Computed values

- PtSnTe3S (space group P3m1): rev-vdW-DF2 atomic volume 26.7 Å3/atom
- monoclinic intermetallic Cu₃Ga₂ (space group C2/m, no. 12): PET-OMAD-S (machine-learned potential) atomic volume 12.7 Å3/atom
- Ag2SnGeCl6 (space group R3): r²SCAN+rVV10+SOC atomic volume 27.0 Å3/atom
- rhombohedral ordered Cd₀.₇₅Hg₀.₂₅Te (space group R3m, no. 160), at p = 2 GPa: HSE06 hybrid DFT atomic volume 33.8 Å3/atom
- alpha-V2O5 (space group Pmmn), +3% biaxial strain in the (100) plane: MACE-MPA-0+D3(BJ) (machine-learned potential) atomic volume 13.6 Å3/atom; vs experimental value: unstrained V2O5 (Pmmn): volume = 12.91 Å³/atom (diffraction)
- CaGaAlSe2S2 (space group P21), -0.8% biaxial strain in the (010) plane: DFT (PBEsol) atomic volume 23.8 Å3/atom
- rhombohedral intermetallic Ir₃Sn₂Pb (space group R32, no. 155): DFT-LDA atomic volume 19.4 Å3/atom
- trigonal lanthanum zirconium palladium antimonide (LaZrPd₂Sb₂) (space group P-3m1, no. 164): BEEF-vdW atomic volume 23.0 Å3/atom
- tetragonal intermetallic IrNiCuAl₃ (space group P4mm, no. 99): PET-OMat-S (machine-learned potential) atomic volume 13.0 Å3/atom
- ScAuGe (space group F-43m): r2SCAN meta-GGA atomic volume 20.2 Å3/atom; vs experimental value: ScAuGe (P63mc): volume = 18.34 Å³/atom (diffraction)
- cubic chromium palladium platinum nitride (Cr₆PdPtN₂) (space group Fm-3m, no. 225): r2SCAN meta-GGA atomic volume 11.0 Å3/atom
- tetragonal copper gallium aluminum sulfide (Cu₂GaAlS₄) (space group I-42m, no. 121): r²SCAN+D3(BJ)-ATM atomic volume 18.2 Å3/atom